formula & space group & system & method & remark & result & experiment \\
\hline
BiPtSe & P213 & - & r2SCAN & - & volume 22.9 Å³/atom & - \\
FeNi7 & P4/mmm & - & r2SCAN & - & shear modulus 104 GPa; Young's modulus 269 GPa & - \\
PdCu8 & I4/mmm & - & r2SCAN & - & net magnetic moment 0.00 μB/atom & - \\
Y5Hg2Te2 & Cmce & - & r2SCAN+rVV10 & - & formation energy -1.02 eV/atom & - \\
orthorhombic Mg$_{2}$CdTe$_{3}$ & Cmc2$_{1}$ & - & r2SCAN & - & density 4.39 g/cm³; energy above competing phases 3 meV/atom; cohesive energy 2.78 eV/atom & - \\
Pt2Cu & Pnma & - & r2SCAN & - & net magnetic moment 0.00 μB/atom & - \\
tetragonal MgHgSn$_{2}$As$_{4}$ & I$\bar{4}$ & - & r2SCAN+rVV10 & - & net magnetic moment 0.00 μB/atom & - \\
SiSe2 & I-42d & - & a calculation of effective masses (r2SCAN on HSE06+D3's structure, without spin-orbit coupling) & - & distance from the electrons' edge to the other spin's 0.00 eV; electrons' distance to the next band at their edge 0.81 eV; holes' least distance to the next band, among the states near their edge 0.29 eV; hole mass in the lightest direction 0.97 mₑ; hole mass in the heaviest direction 1.10 mₑ; distance from the holes' edge to the other spin's 0.00 eV & - \\
monoclinic Na$_{3}$Ba$_{2}$Si$_{2}$ & C2/m & - & r2SCAN & the magnetic order is undecided & largest atomic moment 0.02 μB; magnetisation 0.01 T; size of the spin polarisation at Fermi level 7 % & - \\
rhombohedral Sr$_{6}$CdHf(BO$_{3}$)$_{6}$ & R$\bar{3}$ & - & r2SCAN & - & volume 12.6 Å³/atom & - \\
zinc silicate-II & - & - & r2SCAN & - & theoretical least direct gap 3.49 eV & Zn2SiO4 (willemite, R-3): band gap 5.4 eV \\
Na3Sb & P63/mmc & - & perturbation theory (r2SCAN) & - & electronic permittivity, as AMSET was given it 7.1 & - \\
orthorhombic CdGaON & Pca2$_{1}$ & - & HSE06 & - & theoretical least direct gap 1.68 eV & - \\
orthorhombic La$_{5}$As$_{4}$S & Immm & - & linear response in r2SCAN & - & electron-phonon coupling λ 0.18 & - \\
monoclinic Bi$_{2}$MnScO$_{6}$ & P2$_{1}$/c & (010) facet & r2SCAN & - & surface energy 0.75 J/m2 & - \\
cubic LiSr$_{4}$B$_{3}$N$_{6}$ & Im$\bar{3}$m & (110) facet & r2SCAN+rVV10 & may be polar & surface energy 1.44 J/m2 & - \\
tetragonal ordered Cd$_{0.2}$Zn$_{0.8}$Se & I$\bar{4}$ & temperature: 900, bands: hse06, carriers: electrons, doping: 19 & phonons at Γ and the response to a field (r2SCAN+rVV10) & - & static permittivity, as AMSET was given it 9.5; polar phonon's effective energy 29 meV & - \\
Cr2Sb2O11 & R32 & - & r2SCAN+U & - & net magnetic moment 0.00 μB/atom & - \\
monoclinic AgCdGaTe$_{3}$ & Cm & temperature: 300 & HSE06 & - & lattice thermal conductivity along c at 300 K by the Boltzmann equation in HSE06 2.18 W/(m K) & - \\
tetragonal Cr$_{3}$MnGa$_{2}$ & P4mm & - & r2SCAN & - & density 6.96 g/cm³; energy above competing phases 40 meV/atom; cohesive energy 3.32 eV/atom; states at Fermi level 0.54 per eV per atom & - \\
tetragonal BaCuSeF & P4/nmm & (112) facet & r2SCAN & - & surface energy 0.49 J/m2 & - \\
Sc3AgO & I4/mcm & (101) surface & r2SCAN+rVV10 & - & work function 3.94 eV & - \\
rhombohedral Y$_{3}$InO$_{6}$ & R$\bar{3}$ & - & HSE06 & - & theoretical least direct gap 5.37 eV & Y1.5In0.5O3 (alloy, Ia-3): band gap 4.7 eV (film, UV-vis transmission) \\
CaLaMnNbO6 & Pc & - & Boltzmann equation in r2SCAN+U & without scattering by spins & ratio of the best direction's lattice thermal conductivity to the worst's at 300 K by the Boltzmann equation in r2SCAN+U 1.19; lattice thermal conductivity in its worst direction at 300 K by the Boltzmann equation in r2SCAN+U 2.10 W/(m K); mean lattice thermal conductivity in r2SCAN+U at 300 K 2.32 W/(m K) & - \\
hexagonal actinium nitride (AcN) & P6$_{3}$mc & - & Boltzmann equation in the hybrid HSE06 & - & share of the lattice thermal conductivity that is tunnelling between modes at 300 K by the Boltzmann equation in HSE06 0.13 %; ratio of the best direction's lattice thermal conductivity to the worst's at 300 K by the Boltzmann equation in HSE06 1.29; lattice thermal conductivity in HSE06 at 300 K in the worst direction 31.7 W/(m K); mean width of the phonons, as a share of their frequency, at 300 K by the Boltzmann equation in HSE06 0.64 %; mean lattice thermal conductivity at 300 K by the Boltzmann equation in HSE06 34.71 W/(m K) & - \\
HoPO4 & I41/amd & (100) surface & r2SCAN+rVV10 & - & surface energy 0.98 J/m2 & - \\
monoclinic VFe$_{3}$Si$_{2}$ & C2/m & without spin polarization & r2SCAN & - & formation energy -0.28 eV/atom & - \\
μ-phase Ta$_{7}$Fe$_{6}$ & - & - & r2SCAN & - & density 13.80 g/cm³; energy above competing phases -6 meV/atom; cohesive energy 6.53 eV/atom; states at Fermi level 0.72 per eV per atom & - \\
hexagonal Sc$_{3}$Ni$_{2}$In$_{3}$ & P$\bar{6}$2m & (0001) facet, without spin polarization & r2SCAN & - & surface energy 1.45 J/m2 & - \\
RuSbO₄ & I4₁md & - & r2SCAN & - & bulk modulus 229 GPa & - \\
spinel Cu2GeO4 & I41/amd & - & r2SCAN with the gap of HSE06, with independent particles & - & film's extinction coefficient k at 248 nm 0.65; film's refractive index n at 248 nm 2.01 & - \\
tetragonal Hf$_{4}$AlSi & I422 & (211) facet & r2SCAN+rVV10 & - & surface energy 2.33 J/m2 & - \\